Compound, Space group, Case, experimental value, Method, Remark, Calculated VBM–CBM gap [eV]
PrAs, "Fm-3m, No. 225", on the r2SCAN+rVV10 structure, -, HLE17, 4f levels left out, 0.0
Zn2Mo3O8, "P6_3mc, No. 186", on the r2SCAN+U structure, "band gap = 1.75 eV (polar hexagonal A2Mo3O8 (kamiokite type), single crystal, optical transmittance)", DD-r2SCANH with spin-orbit coupling, -, 3.1